First-principles data

formula & space group & case & method & remark & result & measured \\
\hline
SiC & P$\bar{6}$m2 & -2% uniaxial strain along [1-100] & GFN1-xTB (tight binding) & - & volume 15.8 A^3/atom & unstrained SiC (R3m): volume = 10.34 Å³/atom (diffraction) \\
CaNi4PbSi2 & P-6m2 & - & PBEsol & - & unit-cell edge length a 3.896 Å; lattice parameter c 9.413 Å; ρ 7.223 g/cm3; ⟨d$_{NN}$⟩ 2.447 Å & - \\
wurtzite LiBr & P63mc & - & HSE06@PBE & - & calculated lowest direct bandgap 6.071 eV & LiBr (Fm-3m): band gap = 7.6 eV \\
Bi$_{2}$SbGaTe$_{6}$ & Cm & - & rev-vdW-DF2 & - & unit-cell edge length a 20.50 Å; b-axis length 4.287 Å; lattice parameter c 7.489 Å; ρ 7.014 g/cm3; ⟨d$_{NN}$⟩ 2.960 Å; angle between the a and c axes of the conventional cell 98.36 ° & - \\
WNbCSi & P4/mmm & - & PBE & - & electronic density of states near the Fermi level (within about 0.2 eV) 0.596 states/eV per atom; Fermi-surface average of v$_{F}$ 5.404 10⁵ m/s & - \\
BiCsO$_{2}$ & P4mm & - & LDA & - & electron band mass 2.54 m_0 & - \\
PbTi3O4H6 & Fm-3m & at 12 GPa & PBEsol & - & calculated band gap 0.36 eV & - \\
CrSrGe$_{2}$O$_{7}$ & Cmcm & - & r2SCAN & - & magnetic moment 0.18 μB/atom & - \\
ordered MoSe$_{0.5}$Te$_{1.5}$ & P3m1 & - & LDA (VWN) & - & calculated band gap 0.55 eV & - \\
ordered HgS$_{0.5}$Se$_{0.5}$ & P3m1 & +1.2% biaxial strain in the (0001) plane & PBE & - & volume 29.1 A^3/atom & - \\
ZnSe & R3m & +1% biaxial strain in the (0001) plane & Stillinger-Weber (force field) & - & volume 23.0 A^3/atom & unstrained ZnSe (F-43m): volume = 22.55 Å³/atom (diffraction) \\
AlFeMnSb & P2$_{1}$ & - & SevenNet-0 (machine-learned potential) & - & volume 14.7 A^3/atom & - \\
CuCrO2 & C2/m & +1% biaxial strain in the (001) plane & HSE06 & - & calculated band gap 3.23 eV & unstrained CuCrO2 (R-3m): band gap = 3.2 eV \\
ZnScInO$_{4}$ & R3m & - & MACE-MPA-0+D3(BJ) (machine-learned potential) & - & bulk modulus B$_{0}$ 139 GPa & - \\
La3AlC & Pm-3m & +1.5% biaxial strain in the (001) plane & PBE & - & electronic density of states near the Fermi level (within about 0.2 eV) 0.777 states/eV per atom; energy relative to the unstrained structure 4.452 meV/atom; mean in-plane normal stress in the tension-positive convention 1.703 GPa & - \\
Y$_{4}$PSe$_{3}$ & Pm$\bar{3}$m & - & PBEsol & - & electronic density of states near the Fermi level (within about 0.2 eV) 0.373 states/eV per atom; Hill-averaged shear modulus G$_{H}$ 48.01 GPa; Hill Young's modulus E$_{H}$ 122.5 GPa; elastic stiffness c11 224.6 GPa; elastic stiffness c12 24.22 GPa; elastic stiffness c44 27.89 GPa & - \\
NiO & R$\bar{3}$m & +1.2% uniaxial strain along [0001] & revPBE & - & max. atomic spin moment m$_{s}$ 1.342 Bohr magnetons & unstrained NiO (rhombohedral, R-3m): ordered moment = 2 μB (for Ni, neutron diffraction) \\
PbZrSi$_{3}$Ge$_{5}$ & P1 & - & PBEsol & - & electronic density of states near the Fermi level (within about 0.2 eV) 0.405 states/eV per atom & - \\
BiCl$_{3}$ & - & atomically thin sheet, +2.4% biaxial strain in its plane & PBEsol & - & electron affinity χ 4.47 eV & - \\
SnOsSe & Pmn2$_{1}$ & - & vdW-DF-cx & - & electron band mass 0.73 m_0 & - \\
Zn2NiO3 & P-3m1 & -1% biaxial strain in the (0001) plane & PBE & - & max. atomic spin moment m$_{s}$ 1.532 Bohr magnetons; energy relative to the unstrained structure 1.776 meV/atom; mean in-plane normal stress in the tension-positive convention -2.901 GPa & - \\
VBiSe$_{4}$ & P$\bar{6}$m2 & - & PBE+D3(BJ) & - & ΔH$_{f}$ -0.24 eV/atom & - \\
ordered Sb$_{2}$SeS$_{0.5}$Te$_{1.5}$ & Cm & +1.5% biaxial strain in the (010) plane & PET-MAD-S 1.6 (machine-learned potential) & doubtful: it relaxed to a cell whose proportions differ from the given one's by over 8% & energy relative to the unstrained structure 1.318 meV/atom; mean in-plane normal stress in the tension-positive convention 0.413 GPa & - \\
Ti$_{2}$ZrNbO$_{8}$ & Imm2 & - & PBEsol & - & magnetic moment 0.06 μB/atom & - \\
AgLiClBr & P4/mmm & +1.2% biaxial strain in the (100) plane & MACE-MPA-0 (machine-learned potential) & without LO-TO splitting & maximum zone-center phonon frequency (no LO-TO splitting) 134 1/cm & - \\
ScYSi$_{2}$O$_{7}$ & C2 & -1% biaxial strain in the (001) plane & PBE & - & unit-cell edge length a 6.683 Å; b-axis length 8.688 Å; lattice parameter c 4.779 Å; ρ 3.690 g/cm3; ⟨d$_{NN}$⟩ 1.737 Å; shortest Si–neighbor distance in the first coordination shell 1.636 Å & - \\
Re2Al & I4/mmm & on the lattice of Au2Al & PBEsol & - & calculated band gap 0.00 eV & - \\
ordered TiSnS$_{3.5}$Se$_{0.5}$ & P3m1 & +1.2% uniaxial strain along [1-100] & PBE+D3(BJ) & - & mean lateral strain ε$_{lat}$ -0.258 % & - \\
Al$_{2}$Se$_{3}$ & P$\bar{3}$m1 & +2.4% uniaxial strain along [1-100], other dimensions held & HSE06@PBE & - & calculated lowest direct bandgap 1.801 eV & unstrained Al2Se3 (defect wurtzite, P63mc): band gap = 3.1 eV (300 K) \\
TiAlGeN & P$\bar{6}$m2 & -2% biaxial strain in the (0001) plane & rev-vdW-DF2 & - & ε$_{⊥}$ (normal to the (0001) plane) 0.796 % & - \\
CdI$_{2}$ & - & atomically thin sheet & PBE & - & ⟨d$_{NN}$⟩ 3.032 Å; vertical distance between the top and bottom atoms 3.439 Å; unit-cell edge length a 4.325 Å; average distance from the Cd site to its 6 nearest neighbors 3.032 Å & - \\
Ga$_{3}$NSb$_{2}$ & I$\bar{4}$m2 & - & PBEsol & - & ρ 5.946 g/cm3; ⟨d$_{NN}$⟩ 2.346 Å; unit-cell edge length a 3.897 Å; lattice parameter c 17.16 Å; average distance from the N site to its 4 nearest neighbors 2.126 Å & - \\